{"formula": "ordered Zr0.5Ti0.5SeTe", "sg": "Pm", "xc": "r²SCAN+D3(BJ)", "unit-cell parameter a [Å]": 9.208, "cell parameter along the b axis [Å]": 3.748, "cell parameter along the c axis [Å]": 9.217, "density [g/cm³]": 5.765, "mean nearest-neighbour distance [Å]": 2.659, "lattice parameter β (conventional cell) [deg]": 90.59}
{"formula": "NpTe", "sg": "Fm-3m", "case": "(110) surface, 8.6 Å film", "xc": "r²SCAN+SOC", "density of states within about 0.2 eV of the Fermi energy [states/eV per atom]": 0.717, "maximum local spin moment [μB]": 4.180, "magnitude of the largest atomic orbital magnetic moment [μB]": 1.536}
{"formula": "Pd3Co3Fe2", "sg": "P-1", "xc": "DFT (r2SCAN)", "remark": "doubtful: it relaxed to a cell whose proportions differ from the given one's by over 8%", "net spin moment [μB/atom]": 1.62}
{"formula": "TaC", "sg": "P63/mmc", "case": "neutral native carbon interstitial, cell size N_atoms = 36", "xc": "DFT (r2SCAN)", "maximum host-atom displacement [Å]": 0.206}
{"formula": "NiCsBr3", "sg": "P63/mmc", "case": "(11-20)-oriented surface, 14.8 Å slab", "xc": "DFT-PBEsol", "maximum local spin moment [μB]": 1.372}
{"formula": "beta-Cu4Ti", "case": "(100)-oriented surface, 8.9 Å slab", "xc": "DFT-PBEsol", "surface energy γ [J/m2]": 2.00}
{"formula": "Ni6Pt6CoFe", "sg": "Cm", "xc": "EAM (force field)", "cell volume per atom [A^3/atom]": 12.6}
{"formula": "Hf3Si2", "sg": "P4/mbm", "case": "palladium replacing silicon, Pd doping level: 12.5%", "xc": "DFT (r2SCAN)", "density of states within about 0.4 eV of the Fermi energy [states/eV per atom]": 0.697}
{"formula": "BaCaO2", "sg": "Pnma", "case": "(010) surface, 5.5 Å film", "xc": "r²SCAN+rVV10", "ionization potential (IP) [eV]": 2.64}
{"formula": "HgNa2Se2", "sg": "I4/mmm", "case": "(100)-oriented surface, 10.6 Å slab", "xc": "hybrid DFT (HSE06)", "computed smallest valence-to-conduction band gap at the same k-point [eV]": 1.152}
{"formula": "Ga2Ag3Sr", "sg": "C2/m", "case": "(110)-oriented surface, 12.4 Å slab", "xc": "PET-MAD-S 1.6 (machine-learned potential)", "surface energy γ [J/m2]": 0.93}
{"formula": "Sr3Fe2SnO9", "sg": "P-3m1", "xc": "rMS-RPBEl", "net spin moment [μB/atom]": 0.53}
{"formula": "Ni5PtGeSi5", "sg": "Pm", "case": "neutral missing nickel atom (site 4 of 5), pure-element reservoirs, 24-atom supercell", "xc": "DFT-PBEsol", "defect formation enthalpy ΔHf [eV]": 1.58}
{"formula": "Sn2CuLa8", "sg": "P-1", "case": "(010)-oriented surface, 6.4 Å slab", "xc": "SG4", "work function [eV]": 3.10}
{"formula": "GaNi2Ca2C", "sg": "Immm", "case": "(100)-oriented surface, 4.0 Å slab", "xc": "hybrid DFT (HSE06)", "work function [eV]": 3.45}
{"formula": "SnFBr", "sg": "P21/m", "case": "free-standing 2D crystal, thickness of 2 layers", "xc": "HSEsol", "computed energy band gap [eV]": 4.20}
{"formula": "La2MoO6", "sg": "P21/c", "case": "neutral Mo-on-La antisite, 36-atom cell", "xc": "hybrid DFT (HSE06)", "computed widest DOS gap near the Fermi level EF [eV]": 1.763, "computed energy gap between occupied and unoccupied states [eV]": 1.671, "total spin moment ms of the cell [μB]": 3, "lab value": "undoped La2MoO6 (I-42m): band gap 3.65 eV (powder, absorption edge from reflection spectrum)"}
{"formula": "CdZnS2", "sg": "Pmc21", "case": "(010) surface, 13.8 Å film", "xc": "DFT (r2SCAN)", "surface energy γ [J/m2]": 0.47}
{"formula": "Ga3Al2NP4", "sg": "C2", "xc": "MACE-MPA-0+D3(BJ) (machine-learned potential)", "enthalpy of formation [eV per atom]": -0.52}
{"formula": "V2WSi2", "case": "(100) film, about 10 Å thick (on the ordered crystal's own axes), with Nb for the outermost V", "xc": "hybrid DFT (HSE06)", "work function [eV]": 4.25}
{"formula": "Sb2AsS2", "sg": "C2/m", "case": "free-standing 2D crystal, thickness of 3 layers", "xc": "r²SCAN+D3(BJ)+SOC", "E_vac − E_CBM [eV]": 3.77}
{"formula": "ordered Al1.5Ga0.5GeO5", "sg": "Pnn2", "xc": "DFT (r2SCAN)", "harmonic average of the effective mass of holes over crystal directions [mₑ]": 2.999, "median optical transition energy [eV]": 12.12, "excess enthalpy over a mechanical mixture of Pnnm Ga2GeO5 and Pnnm Al2GeO5 [meV/atom]": -0.033}
{"formula": "BiN9", "sg": "P-1", "case": "carbon replacing nitrogen (site 1 of 9), 1-in-36 replacement", "xc": "HSE06+D3(BJ)", "computed energy gap between occupied and unoccupied states [eV]": 1.718, "total spin moment ms of the cell [μB]": 1, "maximum local spin moment [μB]": 0.241}
{"formula": "Zn3Cu2Rh2", "sg": "R-3m", "xc": "MACE-MPA-0 (machine-learned potential)", "cell volume per atom [A^3/atom]": 13.5}
{"formula": "CoIr2Mn", "sg": "I-4m2", "xc": "TM", "remark": "doubtful: it includes the strain energy of another functional's geometry", "enthalpy of formation [eV per atom]": -0.10}
{"formula": "In6Co", "sg": "P4/mmm", "case": "germanium replacing indium (site 2 of 3), 1-in-24 replacement", "xc": "r²SCAN+SOC", "density of states within about 0.4 eV of the Fermi energy [states/eV per atom]": 0.577}
{"formula": "NiIr3Si2", "sg": "Pmc21", "xc": "hybrid DFT (HSE06)", "density of states within about 0.4 eV of the Fermi energy [states/eV per atom]": 0.397}
{"formula": "ordered Cs2BaCl2I0.5Br1.5", "sg": "Amm2", "xc": "hybrid DFT (HSE06)", "cell volume per atom [A^3/atom]": 47.9}
{"formula": "Sn2Sc2Mg", "sg": "P4/mbm", "case": "(100)-oriented surface, 11.1 Å slab", "xc": "PET-MAD-S 1.6 (machine-learned potential)", "surface energy γ [J/m2]": 1.21}
{"formula": "Heusler MnCo2Si", "sg": "Fm-3m", "case": "Nb substituting for Si, 1 in 8", "xc": "PET-OMat-S (machine-learned potential)", "ΔE_sub [eV]": 1.99}
{"formula": "Ga2NiRuCa", "sg": "I-4m2", "case": "(100)-oriented surface, 8.3 Å slab", "xc": "vdW-DF2", "density of states within about 0.2 eV of the Fermi energy [states/eV per atom]": 0.532}
{"formula": "In6Cu4IrCo", "sg": "C2/m", "xc": "hybrid DFT (HSE06)", "remark": "doubtful: the cell and its end members may not have kept one structure", "excess enthalpy over a mechanical mixture of P-3m1 CoCu2In3 and P-3m1 IrCu2In3 [meV/atom]": -1.025}